DFT results

Within r²SCAN+D4, GaP (space group R-3m) (+1% biaxial strain in the (11-20) plane) is found to have an atomic volume of 20.4 Å³/atom. In experiments on unstrained GaP (F-43m), the volume is 20.24 Å³/atom (diffraction).